formula; space group; system; method; result; experimental value
CoMo3Rh2; P-6m2; pressurized to 8 GPa; DFT-LDA; "density of electronic states g(E) within roughly 0.2 eV on either side of the Fermi level 0.981 states/eV per atom; DOS spin polarization near EF -5.19 %; largest atomic spin magnetic moment 0.318 μ_B"; -
3R-tantalum disulphide; R3m; -1% uniaxial strain parallel to [0001]; DFT-LDA; "density of electronic states g(E) within roughly 0.2 eV on either side of the Fermi level 0.762 states/eV per atom; average vF 2.828 10⁵ m/s; elastic strain energy 0.376 meV/atom; σ (uniaxial, tension positive) -0.566 GPa"; -
Fe3Ga; Immm; +1% uniaxial strain along [010]; TM; "density of electronic states g(E) within roughly 0.2 eV on either side of the Fermi level 0.542 states/eV per atom; average vF 3.970 10⁵ m/s; DOS spin polarization near EF -20.05 %; largest atomic spin magnetic moment 2.426 μ_B"; unstrained Fe3Ga (Fm-3m): ordered moment 1.7 μB (for Fe)
TiVS2Te2; P-6m2; -; DFT-LDA; "density of electronic states g(E) within roughly 0.2 eV on either side of the Fermi level 1.003 states/eV per atom; DOS spin polarization near EF 8.33 %; largest atomic spin magnetic moment 0.578 μ_B"; -